First-principles data

Formula  Space group  Case  Method  Remark  Result  experiment
CaMgAsI  Pmm2  (001) in-plane biaxial strain of +1%  GW (G0W0@PBE)  -  calculated VBM–CBM gap 2.0 eV  -
Ti2PSn  P63/mmc  lattice parameters set to Ti2BSn values  GGA-PBEsol  -  mean nearest-neighbour (NN) spacing 2.433 angstrom; mean bond length between the P site and its 6 nearest neighbours 2.312 angstrom  -
Cd3F2Br4  I4/mmm  (001) in-plane biaxial strain of +0.8%  GGA-PBEsol  -  volume per atom 30 A^3/atom  -
In2Sc5N7  I-4m2  -  PET-OMat-S (machine-learned potential)  without LO-TO splitting  ω_max(Γ) 639 cm^-1  -
cubic cadmium sulfide  F-43m  under biaxial strain of -1.5% in the (110) plane, other dimensions fixed  GGA-PBE  -  elastic strain energy 5.067 meV/atom; direction-averaged in-plane stress σ_ip (positive for tension) -1.958 GPa  -
CoPt2Ni  Cmmm  (010) in-plane biaxial strain of -1%  DFT-LDA  -  magnetic moment per atom 0.8 μ_B/atom  -
Ta3V3GaGe  R3  -  PET-MAD-S 1.6 (machine-learned potential)  -  formation enthalpy -0.2 eV per atom  -
CsBiNb2O7  P4/mmm  -  GGA-PBE  -  hole effective mass (harmonic mean over directions) 1.131 mₑ  -
ordered Hg0.5Zn0.5S  P3m1  -  GGA-PBEsol  without LO-TO splitting  ω_max(Γ) 327 cm^-1  -
cadmium oxide  P42/mnm  -  PET-MAD-S 1.6 (machine-learned potential)  -  Hill-averaged shear modulus G_H 11.70 GPa; aggregate Young's modulus Y (VRH) 33.72 GPa; elastic constant C11 94.76 GPa; elastic constant C12 87.22 GPa; elastic constant C13 105.0 GPa; elastic constant C33 160.4 GPa  -
sulvanite-type Cu3TaSe4  P-43m  +0.8% uniaxial strain along [111]  r2SCAN meta-GGA  -  static relative permittivity 7  -
magnesium silicide  Fm-3m  -  BLYP+D3(BJ)  -  volume per atom 20 A^3/atom  volume = 21.34 Å³/atom (diffraction)
SrAl2SnO6  R32  external pressure of 12 GPa  rigid-ion Morse (force field)  -  volume per atom 10 A^3/atom  -
barium triselenide  P-421m  (001) in-plane biaxial strain of +0.75%  r2SCAN meta-GGA  -  out-of-plane strain normal to (001) -0.487 %  -
RuCoPt2Si8  P2/m  -  DFT-LDA  -  formation enthalpy -0.5 eV per atom  -
Sn2GeSi5  P-42m  -  DFT-LDA  -  bulk modulus B 77 GPa  -
NaCl-type yttrium monosulfide  -  external pressure of 1.5 GPa  WC  -  volume per atom 20 A^3/atom  YS (Fm-3m) at ambient pressure: volume = 20.65 Å³/atom (diffraction)
ScPb3B3  R3m  -  PET-OMat-S (machine-learned potential)  -  lowest zone-centre optic mode frequency (negative when imaginary) 24.56 cm^-1  -
ilmenite sodium antimonate  R-3  (0001) in-plane biaxial strain of +2.4%  GGA-PBE  -  lowest zone-centre optic mode frequency (negative when imaginary) 142.6 cm^-1; mean electronic dielectric constant ε_∞ 3.433; n_avg (long-wavelength limit, mean over directions) 1.853; birefringence (n_e − n_o) -0.274  unstrained NaSbO3 (R-3): refractive index = 1.75 (powder, commercial grade, about 95% pure), size of the birefringence = 0.21 (at 589 nm, optically negative, rotary compensator)
SrCrSi2O7  Cmcm  -  PBE+U  -  largest single-site spin moment (m_max) 2.160 Bohr magnetons  -
tin  P63/mmc  -  GFN1-xTB (tight binding)  -  elastic constant C44 17.20 GPa; Poisson's ratio (Voigt–Reuss–Hill average) 0.354; empirically estimated Vickers hardness 2.849 GPa; longitudinal acoustic velocity (polycrystalline average) 3.819 km s⁻¹; transverse elastic wave velocity in the polycrystal 1.816 km s⁻¹; Debye temperature from elastic constants 186.9 K  Sn (I41/amd): Vickers hardness = 5 kgf/mm² (typical value); Sn (beta (white tin), I41/amd): Poisson's ratio = 0.33; Sn (phase not stated): Debye temperature = 195 K (calorimetric, low-temperature limit); Sn (tetragonal, I41/amd): longitudinal speed of sound = 3293 m/s (polycrystal); Sn (β-Sn (white), I41/amd): transverse speed of sound = 1650 m/s (293 K)
Ag3VF8  Cmcm  -  PBE+U  -  magnetic moment per atom 0.0 μ_B/atom  -
ZrTi2NbSi8  Amm2  -  GGA-PBE  -  formation enthalpy -0.5 eV per atom  -
CoIr3Ni2Si3  P3m1  -  vdW-DF-C09  -  magnetic moment per atom 0.3 μ_B/atom  -